Simulation summary

Task: estimate the hybrid DFT (HSE06) result for K_i[0] in CsKCdSn (Amm2, #38) (32-atom simulation cell).
Answer: calculated widest gap near the Fermi level 0.502 eV and calculated gap between filled and empty levels 0.000 eV

Task: estimate the hybrid DFT (HSE06) result for Zr_Mg in wolframite-type magnesium molybdate (P2/c, #13) (1 of 4 replaced).
Answer: calculated widest gap near the Fermi level 2.186 eV, calculated gap between filled and empty levels 1.247 eV, net spin moment of the cell 2 μB and largest spin moment on one atom 0.572 μB
In the lab, undoped MgMoO4 (C2/m) shows a band gap of 4.97 eV (single crystal, optical absorption edge).

Q: What does DD-r²SCANH give for Cd3ZnSe4 (Pm)?
A: The calculated widest gap near the Fermi level is 2.092 eV and the calculated gap between filled and empty levels is 2.092 eV.

Task: estimate the rVV10 result for InClBr2 (C2, #5).
Answer: calculated widest gap near the Fermi level 2.135 eV and calculated gap between filled and empty levels 2.135 eV

Q: What does DSH give for Va_O[0] (next to 6 La) in La3Y2LuO9 (P3m1, #156) (45-atom simulation cell)?
A: The calculated widest gap near the Fermi level is 3.820 eV and the calculated gap between filled and empty levels is 2.471 eV.

Task: estimate the HSE06+D3(BJ) result for ZrSe3 (zirconium triselenide) (P2_1/m, #11).
Answer: calculated widest gap near the Fermi level 0.661 eV and calculated gap between filled and empty levels 0.661 eV
Measurements on it find an optical gap of 1.1 eV (for indirect transitions, at room temperature, from a Tauc plot of absorption, on a single crystal).

Task: estimate the DD-r²SCANH result for Ga_Pb in PbZnSe2 (P6_3mc, #186) (1 of 8 replaced).
Answer: calculated widest gap near the Fermi level 0.922 eV, calculated gap between filled and empty levels 0.922 eV, net spin moment of the cell 1 μB and largest spin moment on one atom 0.294 μB

Task: estimate the hybrid DFT (HSE06) result for Ag2CuPTe4 (I-4, #82).
Answer: calculated widest gap near the Fermi level 0.695 eV and calculated gap between filled and empty levels 0.695 eV

Task: estimate the DD-RSH-CAM result for In_Si in ordered Mg1.5Zn0.5SiO4 (P-3m1, #164) (1 of 6 replaced).
Answer: calculated widest gap near the Fermi level 4.648 eV, calculated gap between filled and empty levels 2.256 eV, net spin moment of the cell 1 μB and largest spin moment on one atom 0.330 μB

Task: estimate the DSH result for Ge substituting for Si in Ca3SiO5 (P63mc) (1 in 4).
Answer: calculated widest gap near the Fermi level 6.026 eV and calculated gap between filled and empty levels 6.026 eV

Task: estimate the SCAN result for Na_Bi in BGO (bismuth germanate) (1 of 8 replaced).
Answer: calculated widest gap near the Fermi level 2.934 eV and calculated gap between filled and empty levels 0.886 eV
Measurements on undoped Bi4Ge3O12 (eulytite, I-43d) find a band gap of 4.1 eV (298 K, approximate).

Q: What does HISS give for Mo_Zn in zinc-blende ZnTe (1 of 16 replaced) (remark: doubtful)?
A: The calculated widest gap near the Fermi level is 2.189 eV.
As measured, undoped ZnTe (F-43m) has a band gap of 2.26 eV (bulk).

Q: What does optB88-vdW give for 2H-ScCuO2?
A: The calculated widest gap near the Fermi level is 2.384 eV and the calculated gap between filled and empty levels is 2.384 eV.
In the lab, ScCuO2 (phase not stated) shows a band gap of 3.5 eV.

Task: estimate the mTASK result for I_Se (next to 2 Al and 1 As) in AlAsSe3 (C2/m, #12) (1 of 18 replaced).
Answer: calculated widest gap near the Fermi level 1.495 eV and calculated gap between filled and empty levels 0.000 eV

Q: What does r²SCAN+D3(BJ)-ATM give for Si_Ge in wurtz-stannite Ag2CdGeS4 (1 of 4 replaced)?
A: The calculated widest gap near the Fermi level is 1.242 eV and the calculated gap between filled and empty levels is 1.242 eV.
When undoped Ag2CdGeS4 (orthorhombic) is measured, the band gap is 2.32 eV.

Q: What does hybrid DFT (HSE06) give for Mg3CdS4 (P-43m)?
A: The calculated widest gap near the Fermi level is 3.767 eV and the calculated gap between filled and empty levels is 3.767 eV.